With r²SCAN+rVV10, we obtain for Co2 In1 Y6 (Immm) a maximum local magnetic moment of 1.19 μ_B, a volume magnetization μ0M of 0.02 T, a spin polarization ratio at the Fermi energy (absolute value) of 3 % and a magnetic energy difference ΔE = E_other − EFM (lowest-energy other order) of 4 meV per magnetic atom.

With r²SCAN+rVV10, we obtain for Ag1 Cd2 In1 S2 Se2 (Cm) a magnetic moment of 0.00 μB per atom.

Calculations on In2 O5 Zn2 (R3m) with DFT-r2SCAN yield a hydrogenic donor binding energy of 17.1 meV, an effective Bohr radius of a hydrogenic donor of 30.9 Å and a total (electronic + ionic) dielectric constant ε0 for screening of a point charge of 13.6.

Calculations on Al1 Ga1 Sb2 (I-42d) with DFT-HSE06 yield a computed direct band gap of 1.57 eV and a computed band gap with SOC of 1.19 eV.

With r²SCAN+D4, we obtain for I2 P1 Th2 (P-3m1) an elongation of the Wulff shape of 1, a flatness of the minimum-surface-energy crystal shape of 7.59, a dominant facet family's share of the equilibrium crystal shape (ECS) area of 79 % and an energy of formation of a 5 nm nanocrystal of -1.422 eV atom⁻¹.

Calculations on Li1 O4 Sc1 Si1 (Pnma) with DFT-r2SCAN yield a bulk modulus of 113 GPa. In the lab, it shows a bulk modulus of 118 GPa (olivine, single crystal, 300 K, isothermal, K' fixed at 4, high-pressure X-ray diffraction).

Calculations on the (201) facet of Ca1 Y5 (Cm) with DFT (LDA) yield a γ_surf of 1.01 J/m2.

With DFT-r2SCAN, we obtain for the (11-20) facet of Hg1 S1 Se1 Zn1 (R3m) (remark: on (11−20), nearest to Hg and S) a r2SCAN activation energy for H2 dissociation from the gas phase of 0.967 eV, a r2SCAN dissociative adsorption energy of H2 (adjacent fragments) of 0.23 eV and a r2SCAN transition-state energy for H2 dissociation of 0.97 eV.

With HSE06 with spin-orbit coupling where it matters, averaged at 300 K, over all directions, we obtain for As2 Be1 Ge1 (I-42d) an avg. mh* at the HSE06 level of 0.35 m_e.

With DFT-r2SCAN, we obtain for the (100) surface of Ca4SnN4 (P-1) a γ_surf of 1.12 J/m2.

With r²SCAN+rVV10, we obtain for Gd2SnI2 (P-3m1) a maximum local magnetic moment of 7.10 μ_B, a volume magnetization μ0M of 0.00 T and a magnetic energy difference ΔE = E_other − EFM (lowest-energy other order) of -16 meV per magnetic atom.

Calculations on Nb3 Se2 (I4/mmm) with r²SCAN+D4 yield a bulk modulus of 70 GPa.

With r²SCAN+rVV10, we obtain for the (010) facet of Bi24 Ru1 S48 Sb7 (P1) a γ_surf of 0.32 J/m2.

With DFT-r2SCAN, we obtain for Pt5 Sb1 Si1 (P4/mmm) a magnetic moment of 0.00 μB per atom.

Calculations on Al2 Be1 N4 Si1 (I-42m) with r²SCAN+rVV10 yield a modulus of rigidity (G) of 149 GPa and an elastic modulus (E) of 365 GPa.

With r²SCAN+rVV10, we obtain for Lu2Te3 (Fddd) a bulk modulus of 39 GPa.

With r²SCAN (on a learned potential's structures, which DFT didn't relax again where its forces were small, with any size correction from that potential's own relaxations), we obtain for Gd2 Mo1 O6 (C2/c) a copper interstitial migration energy along the most favorable pathway of 0.987 eV.

Calculations on the (012) facet of Fe3 Mo6 N2 Ni1 (P2_1) with DFT-r2SCAN yield a γ_surf of 2.77 J/m2.

With r²SCAN+rVV10, we obtain for Gd1 H1 I2 (P6_3/mmc) an E_exf of 14.8 meV/Å^2.

With r²SCAN+rVV10, we obtain for La2O2Te (I4/mmm) a V/N of 22.1 Å^3/atom. As measured, La2O2Te (I4/mmm) has a volume of 22.13 Å³/atom (diffraction).

Calculations on the (011) facet of γ-tellurium dioxide (P2_12_12_1) with HSE06, as a correction to r²SCAN (remark: about 0.6 eV less on a face of like energy) yield an EA (HSE06) of 2.63 eV and an IP_HSE06 of 6.88 eV.

Calculations on As2 Ba1 O8 Pt1 (C2/m) with DFT-r2SCAN (remark: or more) yield an electron effective mass in the heaviest direction of 50 m_e and a maximum eigenvalue of the hole effective-mass tensor of 50 m_e.

With DFT-r2SCAN, we obtain for the (101) facet of α-pentatantalum trisilicide (I4/mcm) a WF of 4.14 eV.

With DFT-HSE06, we obtain for Mg1 O48 Sn16 Sr15 (I-42m) a computed band gap with SOC of 3.54 eV, a density of 6.36 g/cm^3 and an energy above the lowest-energy combination of other phases of 19 meV/atom.